First-principles data

Rb2SnO2 (P212121)
functional: r2SCAN meta-GGA
cell volume per atom: 24.4 Å^3/atom
measured: volume = 24.10 Å³/atom (diffraction)

Sc3InS6 (#146)
functional: r2SCAN+rVV10
cell volume per atom: 21.2 Å^3/atom

SrRhSn3 (#107)
functional: r2SCAN meta-GGA
cell volume per atom: 25.7 Å^3/atom

Ba2GaSn3 (Cm)
functional: r2SCAN meta-GGA
cell volume per atom: 34.0 Å^3/atom

Pd4AuCd (#12)
functional: r2SCAN meta-GGA
cell volume per atom: 15.9 Å^3/atom

La2SnO2 (#139)
functional: r2SCAN+rVV10
cell volume per atom: 23.6 Å^3/atom

Ni2B (Pnma)
functional: r2SCAN meta-GGA
cell volume per atom: 8.7 Å^3/atom
measured: Ni2B (I4/mcm): volume = 8.82 Å³/atom (diffraction)

HgBeTe2 (#122)
functional: HSEsol
cell volume per atom: 27.1 Å^3/atom

Cs2NaInBi2 (#72)
functional: r2SCAN+rVV10
cell volume per atom: 40.5 Å^3/atom

Hf3Os (#121)
functional: r2SCAN meta-GGA
cell volume per atom: 20.1 Å^3/atom

Pt3Au2 (#166)
functional: r2SCAN meta-GGA
cell volume per atom: 16.1 Å^3/atom

Ag2HgGeTe2Se2 (C2)
functional: r2SCAN meta-GGA
cell volume per atom: 29.1 Å^3/atom

CuAu-ordered Ga2SbAs (P-4m2)
functional: r2SCAN+rVV10
cell volume per atom: 25.4 Å^3/atom

RbLiO (#62)
functional: optB86b-vdW
cell volume per atom: 16.9 Å^3/atom
measured: volume = 17.11 Å³/atom (diffraction)

delafossite PdCrO2
functional: r2SCAN meta-GGA
cell volume per atom: 11.2 Å^3/atom

LuFe2Si2 (I4/mmm)
functional: r2SCAN meta-GGA
cell volume per atom: 15.0 Å^3/atom

LaZrO2N (Pnma)
functional: r2SCAN meta-GGA
cell volume per atom: 14.1 Å^3/atom

Hf2(PO4)2(SeO4) (#7)
functional: r2SCAN+rVV10
cell volume per atom: 14.3 Å^3/atom

Ca4Cu (Cmcm)
functional: r2SCAN meta-GGA
cell volume per atom: 35.4 Å^3/atom

Cu2CdGeTe2Se2 (#5)
functional: r2SCAN meta-GGA
cell volume per atom: 25.8 Å^3/atom

MgZn2Se3 (#9)
functional: r2SCANh
cell volume per atom: 23.9 Å^3/atom

mcbirneyite (Cu3V2O8)
functional: r2SCANh
cell volume per atom: 11.9 Å^3/atom
measured: volume = 11.98 Å³/atom (diffraction)

BaInSn (P-6m2)
functional: r2SCAN meta-GGA
cell volume per atom: 35.5 Å^3/atom

ThMg (#221)
functional: r2SCAN meta-GGA
cell volume per atom: 28.5 Å^3/atom